Ti2SrBaO6 [P4/mmm]
functional: r2SCAN meta-GGA
density: 5.61 g/cm³
energy above competing phases: 5 meV/atom
cohesive energy: 6.45 eV/atom

Cd2MgPrCsS5 [P3m1]
functional: HSE06 hybrid DFT
remark: 4f levels left out
theoretical band gap: 3.0 eV

Ti [R-3m], (10-17) facet
functional: r2SCAN+D4
work function: 4.0 eV
expt.: Ti (phase not stated): work function = 4.16 eV (thermal work function, thermionic)

Lu2O3 [C2/m]
functional: PBE0
remark: without LO-TO splitting
top optical phonon: 637 cm⁻¹
expt.: Lu2O3 (Ia-3): highest zone-centre phonon = 612 cm⁻¹ (Raman)

chalcopyrite NaPN2 [I-42d], temperature: 300
functional: Boltzmann equation in the hybrid HSE06
mean lattice thermal conductivity at 300 K by the Boltzmann equation in HSE06: 16.08 W/(m K)
lattice thermal conductivity in HSE06 at 300 K in the worst direction: 14.6 W/(m K)
ratio of the best direction's lattice thermal conductivity to the worst's at 300 K by the Boltzmann equation in HSE06: 1.15
mean width of the phonons, as a share of their frequency, at 300 K by the Boltzmann equation in HSE06: 1.37 %
share of the lattice thermal conductivity that is tunnelling between modes at 300 K by the Boltzmann equation in HSE06: 2.45 %

VCu2LiS4 [P222]
functional: r2SCAN meta-GGA
energy of formation: -0.9 eV per atom

Be8BC3 [Pm-3m], spin-orbit: if heavy
functional: r2SCAN with the coupling to phonons
Sommerfeld coefficient γ in r2SCAN, with any correction for spin-orbit coupling: 6.13 mJ/(mol K²)

IrNi5 [C2/m]
functional: r2SCAN meta-GGA
energy of formation: 0.0 eV per atom

HfPb4S6 [R-3c]
functional: HSE06 hybrid DFT
theoretical band gap: 1.5 eV

TiBi8F6 [P1], wavelength: 193
functional: HSE06 with independent particles, at long wavelengths
long-wave refractive index by independent particles on HSE06's bands: 3.29
long-wave birefringence by independent particles on HSE06's bands: 0.245

ZnCdSb2 [Pca21]
functional: phonons at Γ and the response to a field (r2SCAN)
static permittivity, as AMSET was given it: 28.5
polar phonon's effective energy: 13 meV

Li22Cu7Ge7Te4 [R3m]
functional: r2SCAN+rVV10
energy of formation: -0.5 eV per atom